Calculated properties

We ran PET-OMAD-S (machine-learned potential) on GeMo3Si5 (Imm2) and found that its cell volume per atom is 13.5 A^3/atom.
We ran r2SCAN on Ge4La3Pt2 (C2/m) and found that its cell volume per atom is 23.3 A^3/atom.
When ClLiO2 (P4_2/ncm) is calculated with r2SCAN+D3(BJ), the cell volume per atom is 13.5 A^3/atom. Experiment gives ClLiO2 (P42/ncm) a volume of 14.35 Å³/atom (293 K, diffraction).
We ran PET-OMat-S (machine-learned potential) on ZrTi2Ir (Ama2) and found that its cell volume per atom is 17.2 A^3/atom.
We ran HSE06 on Sr2OTe (Cmcm) and found that its cell volume per atom is 28.5 A^3/atom.
When Ag5AuCu10 (Immm) is calculated with GAM, the cell volume per atom is 15.1 A^3/atom.
We ran HSE06 on CdSbTl3 (P2_1/m) and found that its cell volume per atom is 28.9 A^3/atom.
When stannite-type CuGaS4Zn2 is calculated with PBEsol, the cell volume per atom is 18.8 A^3/atom. Experimentally, it has a volume of 19.03 Å³/atom (299 K, diffraction).
We ran PBEsol on Sc6SiSn2Zn6 (C2/m) and found that its cell volume per atom is 17.9 A^3/atom.
When ordered Mg0.25Cd0.75S0.25Te0.75 (P3m1) is calculated with r2SCAN, the cell volume per atom is 32.1 A^3/atom.
When ordered Cd0.25Zn0.5Hg0.25Se0.75Te0.25 (Cm) is calculated with Stillinger-Weber (force field), the cell volume per atom is 26.7 A^3/atom.
When Au6Mg2Pd (C2/m) is calculated with r2SCAN, the cell volume per atom is 17.0 A^3/atom.